Simulation summary

Task: estimate the EAM (force field) result for orthorhombic CoTaMo4 (#65).
Answer: mean atomic volume 15 Å³ per atom

Task: estimate the HSE06+D3 result for orthorhombic CH3Cl (#36) (at 3 GPa).
Answer: mean atomic volume 10 Å³ per atom

Task: estimate the DFT (PBEsol) result for Rb3N (Pm-3m).
Answer: mean atomic volume 49 Å³ per atom

Q: What does hybrid DFT (HSE06) give for ZnN (F-43m)?
A: The mean atomic volume is 12 Å³ per atom.

Task: estimate the BEEF-vdW result for CoAg2Cu (P4/mmm).
Answer: mean atomic volume 15 Å³ per atom

Q: What does DFT (r2SCAN) give for MnCo3Pt2Ni2 (P-4m2)?
A: The mean atomic volume is 12 Å³ per atom.

As measured, unstrained CsPbBr3 (Pnma) has a volume of 39.66 Å³/atom (293 K, diffraction).
Task: estimate the hybrid DFT (HSE06) result for tetragonal cesium lead tribromide (-3% uniaxial strain along [001]).
Answer: mean atomic volume 41 Å³ per atom

Task: estimate the r2SCAN+D3(BJ) result for PN2Br5 (P1).
Answer: mean atomic volume 31 Å³ per atom

Q: What does hybrid DFT (HSE06) give for tetragonal NbRu5C4 (#123)?
A: The mean atomic volume is 11 Å³ per atom.

Task: estimate the optB88-vdW result for orthorhombic Hg3ZnSTeSe2 (#38).
Answer: mean atomic volume 30 Å³ per atom

Q: What does HSE12s give for rhombohedral SrPdCuZn (#160)?
A: The mean atomic volume is 22 Å³ per atom.

Q: What does SevenNet-0 (machine-learned potential) give for orthorhombic HfZr2Rh3 (#71) (-1.5% biaxial strain in the (001) plane)?
A: The mean atomic volume is 18 Å³ per atom.

As measured, PbSe (Fm-3m) has a volume of 28.67 Å³/atom (298 K, diffraction).
Task: estimate the DFT (r2SCAN) result for rhombohedral lead(II) selenide (#160).
Answer: mean atomic volume 36 Å³ per atom

Task: estimate the DFT (r2SCAN) result for tetragonal Ag2Bi2ZrO4Se2 (#139) (+1.5% biaxial strain in the (001) plane).
Answer: mean atomic volume 17 Å³ per atom

Q: What does DFT (PBEsol) give for orthorhombic MoVSi (#62)?
A: The mean atomic volume is 14 Å³ per atom.

Task: estimate the SevenNet-l3i5 (machine-learned potential) result for monoclinic Y4AuAsSe2 (#10) (-0.8% uniaxial strain along [010]).
Answer: mean atomic volume 25 Å³ per atom